According to DFT (r2SCAN), tetragonal Hf2VN4 [P4/nmm] has a volume of 12 Å³/atom.
According to r2SCAN+U+rVV10, monoclinic Bi2CoSnO6 [P21/c] has a volume of 13 Å³/atom.
At the DFT (r2SCAN) level, tetragonal Co2In2Si3 [P4/nmm] shows a volume of 16 Å³/atom.
According to DFT (r2SCAN), ZrTa2C2 [Cm] has a volume of 14 Å³/atom.
At the r2SCAN+rVV10 level, monoclinic Ag6Au2Te3S [C2] shows a volume of 22 Å³/atom.
At the r2SCAN+rVV10 level, AgGa4P3Se2 [Cmc21] shows a volume of 22 Å³/atom.
According to r2SCANh, rhombohedral BaSrVWO6 [R-3] has a volume of 13 Å³/atom.
At the DFT (r2SCAN) level, orthorhombic Mn3Ga2Ge [Amm2] shows a volume of 16 Å³/atom.
According to HSEsol, tetragonal BaSr2Tc3O9 [I4/mmm] has a volume of 12 Å³/atom.
At the r2SCAN+rVV10 level, triclinic InSbSiSe5 [P-1] shows a volume of 27 Å³/atom.
At the r2SCAN+rVV10 level, monoclinic K2CrSe3 [C2/c] shows a volume of 28 Å³/atom.
According to DFT (r2SCAN), tetragonal SrCr3Ga5 [P4/nmm] has a volume of 18 Å³/atom.
According to r2SCAN+U, monoclinic YW2O6 [C2/m] has a volume of 13 Å³/atom.
According to DFT (r2SCAN), monoclinic GdGaO2 [P2/m] has a volume of 17 Å³/atom.
According to r2SCAN+rVV10, monoclinic Re2RuZn2P3 [P21/m] has a volume of 15 Å³/atom.
At the DFT (r2SCAN) level, orthorhombic TiTa3C [Pmn21] shows a volume of 15 Å³/atom.
When LiTaO3 (R3c) is measured, the volume is 10.57 Å³/atom (293 K, diffraction). At the DFT (r2SCAN) level, orthorhombic LiTaO3 [Pnma] shows a volume of 10 Å³/atom.
At the r2SCAN+U level, monoclinic CuMgFeTiO5 [P21] shows a volume of 11 Å³/atom.
At the DFT (r2SCAN) level, tetragonal Co2Rh4Be3Al2 [I4/mmm] shows a volume of 11 Å³/atom.
At the r2SCAN+rVV10 level, monoclinic NiAuSn2Bi4 [C2/m] shows a volume of 27 Å³/atom.
At the r2SCAN+U level, orthorhombic Ba2TiF6 [Pbca] shows a volume of 16 Å³/atom.
According to r2SCAN+rVV10, rhombohedral Ga2C2ON4 [R-3] has a volume of 11 Å³/atom.
At the DFT (r2SCAN) level, tetragonal FeCo2Cu [P4/nmm] shows a volume of 11 Å³/atom.
According to r2SCAN+rVV10, monoclinic CaBi(PO4)Cl2 [C2] has a volume of 18 Å³/atom.
According to DFT (r2SCAN), TiCr3Al2 [P-3m1] has a volume of 15 Å³/atom.
At the DFT (r2SCAN) level, rhombohedral HfVZn2 [R3m] shows a volume of 16 Å³/atom.
At the DFT (r2SCAN) level, SrAgNbO4 [Pc] shows a volume of 15 Å³/atom.
At the DFT (r2SCAN) level, MoO [Pm-3m] shows a volume of 12 Å³/atom.
According to DFT (r2SCAN), alpha-RbN3 has a volume of 19 Å³/atom.
At the DFT (r2SCAN) level, V2Cr3Si [Cmmm] shows a volume of 13 Å³/atom.
According to r2SCAN+U, orthorhombic CuMnSbO4F2 [Pna21] has a volume of 11 Å³/atom.
According to r2SCAN+rVV10, cubic Bi2Mo2O7 [Fd-3m] has a volume of 13 Å³/atom.